Calculated properties

C (R-3m), -0.5% uniaxial strain along [0001]
functional: rVV10
energy difference ΔE with respect to the unstrained lattice: 0.031 meV/atom
tension-positive uniaxial stress: -0.221 GPa

MnNb2Te4 (#12), parallel spins
functional: HSE06
total magnetic moment per atom: 0.67 Bohr magnetons per atom

Ru2NiCu5 (C2/m), at 20 GPa
functional: r2SCAN
electronic density of states near the Fermi level (within about 0.2 eV): 0.726 states/eV per atom

hexagonal tungsten carbide
functional: r2SCAN
length of lattice vector a: 2.917 angstrom
c-axis length: 2.840 angstrom
crystal density: 15.54 g cm⁻³
mean nearest-neighbour (NN) spacing: 2.203 angstrom
d_min(W–any atom): 2.203 angstrom
lab value: a = 2.91 Å (hP2), density 15.7 g/cm³ (α, hexagonal, 293 K)

Co2Al2Ge (P-3m1)
functional: WC
theoretical band gap: 0.00 eV

Sr2AlTaO6 (P4/mmm), started as P4/mmm (form 2)
functional: SevenNet-l3i5 (machine-learned potential)
energy relative to the P4/mmm (form 1) phase: 7.45 meV/atom

Fe3Ti (#221)
functional: r2SCAN+SOC
remark: doubtful
theoretical band gap: 0.00 eV

HgKRbSb (#164)
functional: MS-B86bl
mean atomic volume: 41.1 Å³/atom

MoPd3Se6Te2 (#1)
functional: PET-OMAD-S (machine-learned potential)
lowest zone-center optical phonon frequency (negative if imaginary): 52.62 cm-1

Sr2CoAsO6 (I4/m)
functional: LDA
remark: not the ground state
electronic density of states near the Fermi level (within about 0.2 eV): 0.609 states/eV per atom
spin polarisation of the electronic states near the Fermi level: -63.31 %
largest single-site spin moment (m_max): 2.572 Bohr magnetons

Ca3In16Mg (#6)
functional: SevenNet-l3i5 (machine-learned potential)
remark: doubtful: it relaxed to a cell whose proportions differ from the given one's by over 8%
mean atomic volume: 27.5 Å³/atom

InAl2GaAs2Bi2 (Cm)
functional: HSE06
theoretical min. direct gap: 0.185 eV

Pb2Sb4SiSn (#82)
functional: PET-MAD-S 1.6 (machine-learned potential)
remark: without LO-TO splitting
highest Γ-point phonon frequency: 177 cm-1

WMoSSe3 (Pm), +0.8% uniaxial strain along [010]
functional: r2SCAN+D3(BJ)
hole conductivity effective mass (directional harmonic mean): 0.832 m0
energy difference ΔE with respect to the unstrained lattice: 0.694 meV/atom
tension-positive uniaxial stress: 1.497 GPa

IrV5 (#65), P = 6 GPa
functional: r2SCAN
reflectivity at 589 nm: 62.67 %
refractive index at 589 nm: 3.481
absorption index k at 589 nm: 4.150
refractive index at 193 nm: 1.064
absorption index k at 193 nm: 2.615

Ce2O3 (P-3m1), -3% biaxial strain in the (11-20) plane
functional: SevenNet-l3i5 (machine-learned potential)
mean atomic volume: 15.0 Å³/atom
lab value: unstrained Ce2O3 (P321): volume 15.80 Å³/atom (diffraction)

BeTe (F-43m), -1.2% uniaxial strain along [110]
functional: r2SCAN
CBM effective mass: 0.36 m0

CrNi6Sn (#123)
functional: AM05
total magnetic moment per atom: 0.22 Bohr magnetons per atom

O7SrTi3 (#11), uniaxial strain ∥ [100]: +1%
functional: MACE-MPA-0 (machine-learned potential)
mean atomic volume: 12.7 Å³/atom

AgLaO3 (#40)
functional: PBEsol
shear modulus (VRH average): 48.96 GPa
E_VRH: 128.1 GPa
ν_H: 0.308
longitudinal acoustic velocity (polycrystalline average): 5.142 km/s
transverse acoustic velocity v_T in polycrystalline form: 2.707 km/s

Cu3W (#225), under biaxial strain of -1.2% in the (001) plane
functional: PBEsol
remark: doubtful: the average over energy may be far from the value at the Fermi level itself, and can even change the other way
electronic density of states near the Fermi level (within about 0.2 eV): 0.590 states/eV per atom

Ga2InTe3 (#12)
functional: r2SCAN+D3(BJ)
hole conductivity effective mass (directional harmonic mean): 0.422 m0

LaPt3 (#221)
functional: r2SCAN
length of lattice vector a: 4.215 angstrom
crystal density: 16.06 g cm⁻³
mean nearest-neighbour (NN) spacing: 2.980 angstrom
lab value: a = 4.074 Å (diffraction)

CaCoSb2 (P4/nmm)
functional: PBEsol
electronic density of states near the Fermi level (within about 0.2 eV): 0.515 states/eV per atom
spin polarisation of the electronic states near the Fermi level: 11.34 %
largest single-site spin moment (m_max): 0.588 Bohr magnetons